{"formula": "ZrNiPb", "sg": "F-43m", "case": "(111) surface, no spin", "xc": "r²SCAN+rVV10", "surface energy [J/m²]": 1.9}
{"formula": "tetragonal ordered MgSn0.5Ge0.5P2", "sg": "I-4, #82", "case": "Si atom occupying a P lattice site (SiP)", "xc": "the study of a defect (r²SCAN, along one configuration coordinate)", "defect's Huang-Rhys factor": 7.4, "room-temperature width of the acceptor's emission band [eV]": 0.27}
{"formula": "hexagonal Hg2NaO2I", "sg": "P6222, #180", "xc": "r²SCAN with spin-orbit coupling", "Rashba coefficient of the conduction edge in r2SCAN [eV Å]": 0.02, "valley splitting of the valence edge in r2SCAN [meV]": 0.000}
{"formula": "hexagonal Be3SrO4", "sg": "P-62c, #190", "xc": "r²SCAN+rVV10", "formation energy [eV per atom]": -3.0}
{"formula": "monoclinic Cu12RuO16P3", "sg": "Cm, #8", "xc": "r2SCAN", "density [g/cm³]": 5.53, "energy above competing phases [meV/atom]": 137, "cohesive energy [eV/atom]": 4.48}
{"formula": "perovskite InSmO3", "xc": "HSE06", "remark": "4f levels left out", "calculated band gap [eV]": 4.3, "observed": "band gap = 4.12 eV (orthorhombic perovskite, ceramic, diffuse reflectance spectroscopy)"}
{"formula": "Zr3NbC4", "sg": "R-3m", "case": "(01-18) surface", "xc": "PBEsol", "work function [eV]": 3.8}
{"formula": "monoclinic AlPd48P15", "sg": "Cm, #8", "xc": "r2SCAN", "net magnetic moment [μB per atom]": 0.0}
{"formula": "orthorhombic In2CuCa", "sg": "Cmcm, #63", "case": "(010) surface plane", "xc": "r2SCAN", "adsorption energy of whole CO2 in r2SCAN [eV]": -1.49}
{"formula": "Hg12Cd11CrO24", "sg": "C2/m", "xc": "r²SCANh", "formation energy [eV per atom]": -0.9}
{"formula": "monoclinic Bi3SmO6", "sg": "P21/c, #14", "xc": "r2SCAN", "volume [Å³ per atom]": 17}
{"formula": "stannite Cu2CdGeSe4", "sg": "I-42m", "xc": "the study of doping limits (r²SCAN+rVV10, against HSE06's band edges)", "n-type doping limit below the conduction-band bottom [eV]": 0.22, "p-type doping limit above the valence-band top [eV]": 0.07, "lower doping limit [eV]": 0.07}
{"formula": "tetragonal MgLiBN2", "sg": "I-4m2, #119", "xc": "r2SCAN", "net magnetic moment [μB per atom]": 0.0}
{"formula": "Cu16Hg6InGe8SbS32", "sg": "Cm", "case": "no spin", "xc": "r²SCANh", "calculated band gap [eV]": 0.3}
{"formula": "Li4Ca2MgSi2N6", "sg": "C2/m", "xc": "r²SCAN+rVV10", "density [g/cm³]": 2.85, "energy above competing phases [meV/atom]": -12, "cohesive energy [eV/atom]": 4.59}
{"formula": "cubic perovskite PaRbO3", "xc": "DD-r²SCANH with spin-orbit coupling", "calculated band gap [eV]": 5.2}
{"formula": "triclinic Zr6MgN", "sg": "P-1, #2", "xc": "r2SCAN", "formation energy [eV per atom]": -0.4}
{"formula": "orthorhombic Al4CoLa", "sg": "Pmma, #51", "case": "(102) surface plane, ISPIN = 1", "xc": "r2SCAN", "surface energy [J/m²]": 1.4}
{"formula": "LaCu2Ga2", "sg": "I4/mmm", "xc": "r²SCAN+rVV10", "mean surface energy of the equilibrium shape [J/m²]": 1.356, "flatness of the equilibrium shape": 1.21, "elongation of the equilibrium shape": 1, "sphericity of the equilibrium shape": 0.95, "formation energy of a 5 nm particle [eV per atom]": -0.283}
{"formula": "SrZn7O8", "sg": "Cm", "case": "O vacancy", "xc": "the study of a defect (r²SCAN, against HSE06's band edges)", "defect's formation energy in mid-gap, under the growth that favours it [eV]": -1.07}
{"formula": "cubic Al16Fe7Ti6", "sg": "Fm-3m, #225", "case": "neutral vacancy on the Ti sublattice (VTi), Ti-rich regime", "xc": "r2SCAN", "formation energy [eV]": 2.7}
{"formula": "CaTm2Se4", "sg": "P2/m", "xc": "HSE06", "remark": "4f levels left out", "calculated least direct gap [eV]": 1.99, "calculated band gap with spin-orbit coupling [eV]": 1.85}
{"formula": "orthorhombic AlYC", "sg": "Cmcm, #63", "xc": "r2SCAN", "mean surface energy of the equilibrium shape [J/m²]": 1.04, "share of the equilibrium shape on its main form of face [%]": 74, "flatness of the equilibrium shape": 1.029, "elongation of the equilibrium shape": 1.43, "sphericity of the equilibrium shape": 0.87, "formation energy of a 5 nm particle [eV per atom]": -0.168}
{"formula": "yuanjiangite (SnAu)", "case": "(11-23) surface plane", "xc": "r2SCAN", "surface energy [J/m²]": 0.7}
{"formula": "orthorhombic CuPr3Si3", "sg": "Imm2, #44", "xc": "r²SCAN+rVV10", "remark": "4f moments left out; the magnetic order is undecided", "net magnetic moment [μB per atom]": 0.0}
{"formula": "orthorhombic Zr6ZnN4", "sg": "Cmcm, #63", "xc": "r²SCAN+rVV10", "bulk modulus [GPa]": 199}
{"formula": "orthorhombic CuPt2La3", "sg": "Cmcm, #63", "xc": "r²SCAN+rVV10", "volume [Å³ per atom]": 25}
{"formula": "cubic ZnHf", "sg": "Pm-3m, #221", "case": "face: (1 0 0)", "xc": "r2SCAN", "surface energy of the lowest termination of (100) [J/m²]": 1.67, "work function of the lowest termination of (100) [eV]": 4.25}
{"formula": "L12 Pt3Tm", "xc": "r2SCAN", "formation energy [eV per atom]": -1.2, "observed": "formation enthalpy = -364.4 kJ/mol (powder, direct synthesis calorimetry)"}
{"formula": "monoclinic strontium aluminum fluoride", "sg": "P21/c, #14", "xc": "HSE06", "calculated least direct gap [eV]": 9.84}
{"formula": "NiPt3Si4", "sg": "P21/m", "xc": "r2SCAN", "formation energy [eV per atom]": -0.6}
{"formula": "cubic ordered Mg0.75Zn0.25S", "sg": "P-43m, #215", "xc": "r²SCAN+rVV10", "net magnetic moment [μB per atom]": 0.0}